{"formula": "Fe2CoNi", "sg": "Pmmm", "xc": "GGA-PBEsol", "magnetization M [μ_B/atom]": 1.36}
{"formula": "AlGa2ScO6", "sg": "R3, No. 146", "case": "R3 order with 54% unlike pairs", "xc": "SevenNet-l3i5 (machine-learned potential)", "B0 [GPa]": 192}
{"formula": "orthorhombic GeSe", "xc": "rev-vdW-DF2", "V/N [Å3/atom]": 23.6, "observed": "volume = 22.91 Å³/atom (diffraction)"}
{"formula": "Co6FeMn", "sg": "P4/mmm, No. 123", "case": "-0.8% biaxial strain in the (110) plane", "xc": "GGA-PBE", "remark": "doubtful", "average DOS within approximately ±0.2 eV of the Fermi level [states/eV per atom]": 1.228, "spin polarization near the Fermi level [%]": -40.14, "largest local magnetic moment (spin contribution) [μB]": 2.504}
{"formula": "ordered In0.75Ga0.25Se", "sg": "P3m1, No. 156", "case": "-2% biaxial strain in the (0001) plane", "xc": "HSE06@PBE", "calculated smallest direct gap [eV]": 1.361}
{"formula": "VSr2LuO6", "sg": "P4/mmm, No. 123", "xc": "GGA-PBE", "V/N [Å3/atom]": 13.6}
{"formula": "cubic BaCl2", "xc": "PET-OMAD-S+D3(BJ) (machine-learned potential)", "B0 [GPa]": 36, "observed": "BaCl2 (Pnma): bulk modulus = 47.2 GPa"}
{"formula": "La2TeI2", "case": "nanosheet", "xc": "PBE+D3", "vacuum work function [eV]": 3.74}
{"formula": "VCoF5", "sg": "C2/c, No. 15", "xc": "PBE+U", "V/N [Å3/atom]": 13.3}
{"formula": "Ni2Co4Ru", "sg": "Cm, No. 8", "xc": "r²SCAN", "remark": "doubtful: it includes the strain energy of another functional's geometry", "formation energy per atom [eV atom⁻¹]": 0.08}
{"formula": "Cu8O2SeS", "sg": "F-43m, No. 216", "case": "-1% biaxial strain in the (001) plane", "xc": "rev-vdW-DF2", "hole eff. mass (directional harmonic avg.) [m_0]": 0.377}
{"formula": "Ti2SnBa3O9", "sg": "Cmmm, No. 65", "xc": "GGA-PBEsol", "formation energy per atom [eV atom⁻¹]": -2.92}
{"formula": "InBa2SbSe5", "sg": "Cmc21, No. 36", "case": "+0.75% uniaxial strain along [001]", "xc": "revPBE+D3", "calculated band-gap energy [eV]": 0.83, "observed": "unstrained InBa2SbSe5 (Cmc21): band gap = 1.92 eV (powder)"}
{"formula": "Cu2PtNiCo4", "sg": "P2/m, No. 10", "xc": "GGA-PBEsol", "formation energy per atom [eV atom⁻¹]": 0.10}
{"formula": "NbTaS5", "sg": "I4mm, No. 107", "xc": "GGA-PBE", "formation energy per atom [eV atom⁻¹]": -0.52}
{"formula": "CoPtGeSi", "sg": "P21", "xc": "GGA-PBE", "V/N [Å3/atom]": 14.2}